Computed values

With PBEsol, we obtain for WOF4 (P-1) (remark: it relaxed far from the starting structure) a lattice parameter a of 5.788 angstrom, a b-axis lattice constant of 9.097 angstrom, a unit cell dimension c of 9.161 angstrom, an α of 110.72 °, a unit-cell angle β of 91.56 ° and a γ of 91.04 °.
Experiment gives NaI (Fm-3m) an electronic permittivity of 2.91 (NaCl structure, square of refractive index). Calculations on NaI (Fm-3m) with r²SCAN+D3 yield a high-frequency dielectric constant of 3.21.
Calculations on Bi4Si3O12 (I-43d) with r²SCAN0 yield a rigidity modulus μ of the isotropic aggregate of 58.5 GPa, a polycrystalline elastic modulus E of 135 GPa, an isotropic transverse contraction ratio of 0.153, an elastic stiffness coefficient c11 of 146 GPa, an elastic stiffness coefficient c12 of 24.2 GPa and an elastic stiffness coefficient c13 of 24.2 GPa.
With MS2, we obtain for Ti2Ga (P63/mmc) a magnetization M of 0.00 μB/atom.
In the lab, Nd4InSbS9 (P43212) shows a volume of 23.53 Å³/atom (293 K, diffraction). Calculations on Nd4InSbS9 (P43212) with r²SCAN+rVV10 yield a V/N of 23.9 Å^3/atom.
With PBE0, we obtain for MoPt2-type VPt2 a spin moment of vanadium of 1.66 μB.
In experiments on Fe3Al (Fm-3m), a = 5.78 Å (face-centred cubic). Calculations on Fe3Al (Fm-3m) with PBE0 yield a lattice parameter a of 5.908 angstrom.
Experimentally, MgO (Fm-3m) has a highest zone-centre phonon of 396 cm⁻¹ (rocksalt, single crystal, 300 K, infrared spectroscopic ellipsometry). Calculations on rock-salt MgO with vdW-DF3-opt2 (remark: without LO-TO splitting) yield an ω_max(Γ) of 386 cm⁻¹.
In experiments on Pb3Bi2S6 (Cmcm), a = 4.09, b = 13.58, c = 20.51 Å (diffraction, on the paper's own axes). Calculations on Pb3Bi2S6 (Cmcm) with r²SCAN+D3 yield a lattice parameter a of 4.086 angstrom, a b-axis lattice constant of 13.395 angstrom and a unit cell dimension c of 20.690 angstrom.
Experiment gives MnTe2 (Pa-3) a volume of 27.89 Å³/atom (diffraction). Calculations on pyrite-type MnTe2 (Pa-3) with PBE yield a V/N of 24.1 Å^3/atom.
Measurements on RuS2 (Pa-3) find a band gap of 1.22 eV (single crystal, optical absorption). With DD-RSH-CAM with spin-orbit coupling, we obtain for laurite (RuS2) (geometry: r2SCAN) a theoretical E_g of 1.62 eV.
In experiments on Sm2Mn3Sb4S12 (C2/m), the volume is 22.05 Å³/atom (293 K, diffraction). With r²SCAN0, we obtain for Sm2Mn3Sb4S12 (C2/m) a V/N of 22.4 Å^3/atom.
Calculations on tetragonal spinel LiZnNbO4 with r²SCAN+rVV10 yield a formation enthalpy of -2.50 eV atom⁻¹.
Calculations on orthorhombic ZnSiN2 with PBE0 yield a V/N of 10.3 Å^3/atom.
In the lab, KNbO3 (orthorhombic perovskite, Amm2) shows a formation enthalpy of -1336 kJ/mol (powder, 298 K, oxide melt solution calorimetry with thermochemical cycle). Calculations on KNbO3 (Pm-3m) with HSE06+D3 yield a formation enthalpy of -2.65 eV atom⁻¹.
With HSE06, we obtain for B19 TiPd (Pmma) a formation enthalpy of -0.59 eV atom⁻¹.
Measurements on Y3Fe5O12 (Ia-3d) find a volume of 11.85 Å³/atom (diffraction). With BLYP, we obtain for yttrium iron garnet (Y3Fe5O12) a V/N of 12.3 Å^3/atom.
Calculations on Sr(OH)2 (Pnma) with r²SCAN0 yield a lattice parameter a of 9.812 angstrom, a b-axis lattice constant of 3.904 angstrom and a unit cell dimension c of 6.027 angstrom.
Experiment gives Mg2Si (Fm-3m) a smallest direct gap of 2.17 eV. Calculations on Mg2Si (Fm-3m) with PBE0 yield a theoretical minimum direct energy gap of 3.18 eV.
Calculations on β-MnS with LAK (remark: in its own antiferromagnetic order) yield a magnetization M of 0.00 μB/atom.
As measured, SiSe2 (phase not stated) has a band gap of 2.4 eV. Calculations on orthorhombic SiSe2 (geometry from r2SCAN plus rVV10 nonlocal correlation) with G0W0 from HSE06 yield a theoretical E_g of 3.70 eV.
Experiment gives BiCuOSe (P4/nmm) a Young's modulus of 76.5 GPa (tetragonal, ZrSiCuAs type) and a Poisson's ratio of 0.25 (298 K). With BEEF-vdW, we obtain for BiCuOSe (P4/nmm) a rigidity modulus μ of the isotropic aggregate of 26.4 GPa, a polycrystalline elastic modulus E of 70.2 GPa, an isotropic transverse contraction ratio of 0.332, an elastic stiffness coefficient c11 of 127 GPa, an elastic stiffness coefficient c12 of 54.2 GPa and an elastic stiffness coefficient c13 of 49.0 GPa.
In the lab, YTaO4 (P2/c) shows a band gap of 5.1 eV (powder, absorption edge and luminescence excitation). With BLYP, we obtain for M'-YTaO4 (P2/c) a theoretical E_g of 4.19 eV.
When CuSe (P63/mmc) is measured, the formation enthalpy is -41 kJ/mol (298 K, thermochemical tables). With PBE+D3, we obtain for klockmannite CuSe a formation enthalpy of -0.05 eV atom⁻¹.